Simulation summary

When ordered Sn0.2Si0.8C (P3m1) is calculated with SCAN, the calculated energy band gap is 0.90 eV.

Experiment gives TiFe2 (P63/mmc) an ordered moment of 1.4 μB (for Fe, the largest, on the 6h site, at 4 K). We ran WC on C14 Laves phase TiFe2 (P63/mmc) and found that its DOS within ~0.4 eV of EF is 1.183 states/eV per atom, its spin polarization near EF is -7.27 % and its largest single-site spin moment (m_max) is 1.598 Bohr magnetons.

When HgCd2S2Se (P3m1) is calculated with r2SCAN (remark: doubtful: it includes the strain energy of another functional's geometry), the E_f is -0.59 eV per atom.

We ran PBE on ScSn2BiO6 (Imm2) (-4.5% biaxial (001) strain at constant perpendicular cell length) and found that its calculated energy band gap is 0.66 eV.

When LiHTaNbO6 (R3) is calculated with PBE, the hole effective mass (harmonic mean over directions) is 1.778 m0.

When TlInI2 (P4/mmm) is calculated with MACE-MPA-0 (machine-learned potential) (remark: without LO-TO splitting), the highest phonon wavenumber at q = 0 (without LO–TO splitting) is 87 1/cm.

We ran r2SCAN on CuNi (P-6m2) (at 7.5 GPa) and found that its avg. Fermi velocity vF is 3.770 10⁵ m/s.

When Co9S8 (Fm-3m) (+0.75% biaxial strain in the (110) plane) is calculated with PBEsol, the DOS within ~0.4 eV of EF is 0.407 states/eV per atom, the energy difference ΔE with respect to the unstrained lattice is 1.099 meV per atom and the mean biaxial stress (tension positive) is 1.909 GPa.